DFT results

Task: estimate the rev-vdW-DF2 result for cubic rubidium hexabromotellurate(IV).
Answer: mean atomic volume 34.4 Å3/atom

Q: What does r2SCAN+D3 give for 1T-vanadous chloride?
A: The mean atomic volume is 21.1 Å3/atom.

Q: What does optB88-vdW give for infinite-layer NiLaO2?
A: The elastic tensor component C33 is 248 GPa, the elastic tensor component C44 is 43.6 GPa and the elastic tensor component C66 is 79.4 GPa.

Q: What does GGA-PBE give for rock-salt zirconium(IV) carbide [Fm-3m]?
A: The polycrystalline shear modulus G is 162 GPa, the isotropic Young's modulus is 392 GPa, the isotropic Poisson's ratio is 0.207, the elastic tensor component C11 is 461 GPa, the elastic tensor component C12 is 104 GPa and the elastic tensor component C13 is 104 GPa.
Measurements on ZrC (Fm-3m) find a shear modulus of 162 GPa (298 K), a Young's modulus of 400 GPa (298 K), a Poisson's ratio of 0.196 (cubic, polycrystal, 293 K), a C11 of 472 GPa (cubic, single crystal, 298 K) and a C12 of 98.7 GPa (rock salt, single crystal).

Q: What does PBEsol, at 300 K with vibrations, on the crystal relaxed again in that give for siderite (FeCO3) [R-3c]?
A: The mean atomic volume is 9.5 Å3/atom.
Experimentally, FeCO3 (R-3c) has a volume of 9.75 Å³/atom (diffraction).

Q: What does MS2 give for ferruccite (NaBF4) [Cmcm]?
A: The mean atomic volume is 11.9 Å3/atom.
In experiments on it, the volume is 12.11 Å³/atom (diffraction).

Q: What does r2SCAN+D3 give for Au3Ho [Pmmn]?
A: The E_form is -0.79 eV per atom.

Task: estimate the GGA-PBE result for iron dibromide [P-3m1].
Answer: mean atomic volume 28.9 Å3/atom
When FeBr2 (P-3m1) is measured, the volume is 25.63 Å³/atom (293 K, diffraction).